{"compound": "aluminum tantalum nitride Al₃Ta₃N₈", "space_group": "Pm, #6", "method": "HSE06", "theoretical energy gap [eV]": 2.4}
{"compound": "ordered Sc₀.₅In₀.₅N", "space_group": "R3̄m, #166", "system": "+3% isotropic strain within the (101̄0) plane", "method": "LDA", "theoretical energy gap [eV]": 1.5}
{"compound": "Ga2SeS", "space_group": "P-6m2", "system": "-0.8% uniaxial strain along [1-100]", "method": "vdW-DF2", "theoretical energy gap [eV]": 1.0}
{"compound": "intermetallic Ag₂Ga", "space_group": "P6̄2m, #189", "method": "rev-vdW-DF2", "theoretical energy gap [eV]": 0.0}
{"compound": "hafnium zirconium titanium oxide HfZrTi₂O₈", "space_group": "P4̄m2, #115", "system": "-0.8% isotropic strain within the (110) plane", "method": "HSEsol", "theoretical energy gap [eV]": 3.6}
{"compound": "ordered W₀.₅Mo₀.₅Se₂", "space_group": "P6̄m2, #187", "method": "HSEsol", "theoretical energy gap [eV]": 1.4, "experiment": "W0.5Mo0.5Se2 (monolayer, P63/mmc): optical gap = 1.57 eV (monolayer, 300 K, photoluminescence)"}
{"compound": "Sn₃SeTe₂", "space_group": "C2/m, #12", "system": "constrained to the Ge₃SeTe₂ lattice", "method": "r2SCAN", "theoretical energy gap [eV]": 0.0}
{"compound": "ordered Cd₀.₅Zn₀.₅S", "space_group": "P3m1, #156", "system": "-3.6% [0001] uniaxial strain", "method": "GLLB-SC", "theoretical energy gap [eV]": 2.9}
{"compound": "Ti3AlC2", "space_group": "P63/mmc", "system": "+0.5% biaxial strain in the (0001) plane", "method": "PBEsol", "theoretical energy gap [eV]": 0.0, "experiment": "unstrained Ti3AlC2 (MAX phase, P63/mmc): band gap = 0 eV (a metal, no gap)"}
{"compound": "intermetallic PtCu₃Al₈", "space_group": "C222, #21", "system": "-0.75% isotropic strain within the (001) plane", "method": "LDA", "theoretical energy gap [eV]": 0.0}
{"compound": "ordered Mg₀.₂₅Zn₀.₇₅O", "space_group": "Pmm2, #25", "system": "at a pressure of 20 GPa", "method": "HSE06@PBE", "theoretical energy gap [eV]": 3.4, "experiment": "Mg0.25Zn0.75O (alloy, P63mc): band gap = 3.83 eV (film, optical absorption)"}
{"compound": "NbCrAs₂Cl₂", "space_group": "P6̄m2, #187", "method": "r2SCAN", "theoretical energy gap [eV]": 0.0}